GaAlAs2 (space group P3m1)
functional: GFN1-xTB (tight binding)
elastic constant C44: 23.81 GPa
ν_H: 0.294
empirical Vickers hardness estimate: 4.442 GPa
polycrystalline longitudinal elastic wave velocity v_l: 4.736 km/s
polycrystalline shear wave velocity: 2.560 km/s
Debye temperature (elastic): 300.0 K

elemental lithium (Li) (space group Im3̄m)
functional: SevenNet-0 (machine-learned potential)
G_H: 5.07 GPa
VRH Young's modulus: 13.88 GPa
elastic constant C11: 20.19 GPa
elastic constant C12: 16.42 GPa
elastic constant C44: 9.58 GPa
ν_H: 0.369
expt.: shear modulus 4 GPa (298 K, Hill average of elastic constants measured by nanoindentation), Young's modulus 11.47 GPa (bcc, 83 K), C11 13.42 GPa (bcc, single crystal, 298 K), C12 11.3 GPa (bcc, single crystal, 298 K, adiabatic), C44 9.6 GPa (single crystal), Poisson's ratio 0.36 (bcc, 298 K)

Ba₂ZrSnO₆ (space group Fm3̄m)
functional: LDA
static dielectric constant κ: 24.1

SnPbBr₄ (space group P2/m)
functional: LDA
directionally averaged hole effective mass (harmonic mean): 0.876 m0

Ba₂PbHfO₆ (space group Fm3̄m)
functional: PBEsol
softest optical mode frequency at q = 0 (negative if unstable): -98.28 cm⁻¹

Pb2ZrNbO6 (space group P4mm)
functional: PBEsol
cell volume per atom: 14.0 Å^3/atom

In₂Al₃Sb₂As₃ (space group R3m)
functional: r2SCAN
cell volume per atom: 27.6 Å^3/atom

BaTiO₂S (space group P4/mmm)
functional: GW (G0W0@PBEsol)
computed smallest valence-to-conduction band gap at the same k-point: 1.854 eV

Ti3VO8 (space group C2/m), +3% uniaxial strain along [010], other dimensions held
functional: r2SCAN
magnetic moment per atom: 0.08 μB per atom

VMoN₂ (space group P3̄m1), ε_biax = -3% in the (0001) plane
functional: CHGNet 0.3.0 (machine-learned potential)
cell volume per atom: 9.1 Å^3/atom

rhombohedral KNbO3 (space group R3m), -0.5% uniaxial strain along [11-20]
functional: PBE
CBM effective mass: 0.75 m0

Mg₂Sb₂O₅ (space group P3̄m1)
functional: LDA
directionally averaged hole effective mass (harmonic mean): 1.539 m0

carrollite (copper cobalt sulfide), ε_biax = +0.8% in the (001) plane
functional: PBEsol
density of states N(E) averaged over approximately E_F ± 0.4 eV: 0.514 states/eV per atom

BiSi₂NbO₈ (space group I4̄m2)
functional: HSE06
computed smallest valence-to-conduction band gap at the same k-point: 2.112 eV

FeCo₂Ni (space group P4/mmm)
functional: PBE
mass density: 8.707 g/cm³
mean NN distance: 2.495 Å
a-axis lattice constant: 3.528 Å
lattice constant c: 3.560 Å
average Co-site bond length (12 nearest neighbors): 2.502 Å

In₂GaAs₃ (space group P3m1)
functional: r2SCAN
elastic constant C44: 28.52 GPa
ν_H: 0.276
empirical Vickers hardness estimate: 4.762 GPa
polycrystalline longitudinal elastic wave velocity v_l: 4.323 km/s
polycrystalline shear wave velocity: 2.405 km/s
Debye temperature (elastic): 267.1 K